Calculated properties

According to r2SCAN, Ge5Si11 (space group P1) has a volume of 20.9 Å³/atom.

According to r2SCAN+rVV10, the (02-21) surface of RbPbAt3 (space group R3c) has a surface energy of 0.20 J/m2.

At the r2SCAN level, beta-HBO2 shows a density of 2.05 g/cm³, an energy above competing phases of -11 meV/atom and a cohesive energy of 5.56 eV/atom. As measured, it has a density of 2.045 g/cm³ (monoclinic, single crystal).

At the r2SCAN level, Hf2TiInB4 (space group P-6m2) shows a resistivity at 300 K of a square wire 8 nm wide in r2SCAN of 28.2 μΩ cm.

At the HSE06 level, Sc2PdPtBiSb (space group I2_12_12_1, No. 24) shows a calculated least direct gap of 0.52 eV, a calculated band gap with spin-orbit coupling of 0.26 eV, a density of 9.16 g/cm³ and an energy above competing phases of 8 meV/atom.

According to r2SCAN, ordered MgIn1.5Al0.5O4 (space group C2/m, No. 12) has a density of 5.57 g/cm³, an energy above competing phases of 55 meV/atom and a cohesive energy of 5.03 eV/atom.

At the r2SCAN level, the BaBi4Sn4O15 (001) surface (space group Cmc2_1, No. 36) (remark: may be polar) shows a surface energy of 0.79 J/m2.

According to r2SCAN, Ag2ZnI4 (space group I-4) has a volume of 35.9 Å³/atom.

According to r2SCAN+rVV10, ZnBe3Se4 (space group P-43m, No. 215) (temperature: 300) has a lattice thermal conductivity in its best direction at 300 K by the Boltzmann equation in r2SCAN of 29.43 W/(m K), a mean lattice thermal conductivity with one isotope of each element at 300 K by the Boltzmann equation in r2SCAN of 33.66 W/(m K), a share of the heat-carrying phonons' scattering that is by four-phonon collisions at 300 K by the Boltzmann equation in r2SCAN of 6.4 %, a free path beyond which half of the heat is carried at 300 K by the Boltzmann equation in r2SCAN of 158.3 nm, a lattice thermal conductivity along a at 300 K by the Boltzmann equation in r2SCAN of 29.43 W/(m K) and a lattice thermal conductivity along b at 300 K by the Boltzmann equation in r2SCAN of 29.43 W/(m K).

According to r2SCAN, FeNi8 (space group Cmmm, No. 65) has a bulk modulus of 213 GPa.

At the HSE06 level, rhombohedral YOF shows a calculated band gap of 6.66 eV. As measured, YOF (R-3m) has a band gap of 7.2 eV (powder).

According to r2SCANh, BaTiOF4 (space group C2/c) has a volume of 14.6 Å³/atom. As measured, BaTiOF4 (Pbcm) has a volume of 14.02 Å³/atom (diffraction).

At the r2SCAN+rVV10 level, the (530) surface plane of (ClF2)(AsF6) (space group C2/c, No. 15) (remark: perhaps lowered by a distortion) shows a surface energy of 0.14 J/m2.

At the r2SCAN level, B9C2N9 (space group R3m, No. 160) shows a net moment of 0.00 μB/atom.

According to r2SCAN, Cs3MnH5 (space group I4/mcm) has a net moment of 0.00 μB/atom.

At the r2SCAN level, skutterudite LaFe3CoSb12 (space group R-3, No. 148) shows a shear modulus of 71 GPa and a Young's modulus of 170 GPa.

At the Boltzmann equation in r2SCAN level, Cs5SiBiAs2 (space group P21/m) (temperature: 300) shows a mean width of the phonons, as a share of their frequency, at 300 K by the Boltzmann equation in r2SCAN of 11.17 %.

At the Boltzmann equation in r2SCAN level, RbNb3O8 (space group P2_1/m, No. 11) (temperature: 300) (remark: relaxed again to a volume 8% smaller than its try's) shows a mean lattice thermal conductivity in r2SCAN at 300 K of 1.24 W/(m K), a lattice thermal conductivity in its worst direction at 300 K by the Boltzmann equation in r2SCAN of 0.58 W/(m K), a ratio of the best direction's lattice thermal conductivity to the worst's at 300 K by the Boltzmann equation in r2SCAN of 3.10, a mean width of the phonons, as a share of their frequency, at 300 K by the Boltzmann equation in r2SCAN of 3.56 % and a share of the lattice thermal conductivity that is tunnelling between modes at 300 K by the Boltzmann equation in r2SCAN of 25.22 %.

According to r2SCAN, Ti5C4H (space group C2/m, No. 12) has a bulk modulus of 219 GPa.

At the r2SCAN level, ThCr2Si2-type LaCo2Si2 (space group I4/mmm) shows a density of 6.40 g/cm³, an energy above competing phases of -67 meV/atom, a cohesive energy of 5.20 eV/atom and a states at Fermi level of 0.58 per eV per atom.

According to r2SCAN+U, Ba7Ca2Mn5O20 (space group Amm2) has a calculated least direct gap of 1.50 eV and a calculated band gap with spin-orbit coupling of 1.42 eV.

According to r2SCAN, the Pb4Sn2VSbO13 (001) surface (space group P2_1, No. 4) has an ionization energy of 6.11 eV.

At the r2SCAN level, ScV2MoC3H (space group R3m, No. 160) shows a volume of 9.9 Å³/atom.

At the r2SCAN level, CuMgS2 (space group R3m, No. 160) shows a width of the clear window above the lowest plasmon of 2.18 eV, a width of the hyperbolic range of photon energy of 0.04 eV, a chroma C* of 39, a lightness L* of 42, a redness a* of 34 and a yellowness b* of 20.

At the r2SCAN level, Li2Zr4N5 (space group P-3m1, No. 164) shows a shear modulus of 140 GPa and a Young's modulus of 339 GPa.

According to r2SCAN+rVV10, Tl2SrTiSe4 (space group P2_12_12, No. 18) has a bulk modulus of 30 GPa.

According to r2SCAN, Er3Fe2C3 (space group Pnma) (remark: 4f moments left out) has a largest atomic moment of 1.95 μB, a magnetisation of 0.00 T and a size of the spin polarisation at Fermi level of 0.00 %.

At the r2SCAN level, the vaterite LuBO3 (010) surface (space group C2/c, No. 15) shows an ionization energy of 6.41 eV.

At the r2SCAN+rVV10 level, the KZnInSbAs (511) surface (space group Pnma, No. 62) shows a surface energy of 0.59 J/m2.

At the DD-r2SCANH with spin-orbit coupling level, La3GaO6 (space group Cmc2_1, No. 36) shows a calculated band gap of 6.49 eV.

According to HSE06, BaSnIr2O6 (space group P6_3/m, No. 176) has a calculated least direct gap of 3.07 eV, a density of 7.73 g/cm³ and an energy above competing phases of 19 meV/atom.

At the r2SCAN's bands fitted to HSE06's (with spin-orbit coupling) level, PdAsSe (space group Pbcn, No. 60) (temperature: 600, bands: hse06, carriers: electrons, doping: 19) shows a band gap of the bands used, in HSE06 with spin-orbit coupling of 1.13 eV.